Computed values

Within r²SCAN+rVV10, Al4 In1 Sb5 in Imm2 is found to have a shear modulus of elasticity of 30 GPa and a Young's modulus E of 76 GPa.
Nb5 Te4 in I4/m was studied in r²SCAN, where its E_f equals -0.44 eV atom⁻¹.
Within HSE06, Al2 Be2 Ca1 N4 in P4/m is found to have a theoretical smallest direct gap of 4.34 eV.
B24 Br4 Cs3 K9 O40 in Cm was studied in r²SCAN, where its E_f equals -2.53 eV atom⁻¹.
The (111) surface of Ni12Ga4B in Im-3m was studied in r²SCAN (remark: on the B side of (111), O next to B, H to Ni), where its final-state energy for H₂O dissociation onto adjacent sites (r2SCAN) equals -2.63 eV.
Within HSE06, CaBi2O6 in P321 is found to have a theoretical band gap of 1.96 eV.
Within RPBE, the (01-18) surface of C3 Hf1 N1 Ti3 in R3m is found to have a RPBE ΔE_ads(*N) of -0.07 eV.
BaCaGa4O8 in Imm2 was studied in HSE06, where its theoretical band gap equals 4.89 eV.
Ag2 Ge13 O24 in P2₁/c was studied in r²SCAN, where its Wulff-averaged surface energy equals 0.44 J/m², its dominant facet family's share of the equilibrium crystal shape (ECS) area equals 74 %, its flatness of the equilibrium crystal shape equals 4.63, its crystal elongation from the Wulff construction equals 1.26, its particle sphericity from the Wulff construction equals 0.59 and its ΔE_f (5 nm particle) equals -1.582 eV atom⁻¹.
Within r²SCAN+rVV10, CaMg2Te3 in P63/mmc is found to have a theoretical band gap of 2.12 eV.
Pd1 Tl2 in I4/mmm was studied in r²SCAN, where its volume equals 23.1 Å3/atom. In the lab, Pd1 Tl2 (I4/mcm) shows a volume of 21.58 Å³/atom (diffraction).
spessartine garnet Mn₃Al₂Si₃O₁₂ was studied in r²SCAN+U (remark: the magnetic order is undecided), where its maximum local magnetic moment equals 4.36 μ_B, its magnetization equals 0.00 T and its energy gain of the FM state over the most stable alternative spin configuration equals -3 meV per magnetic atom.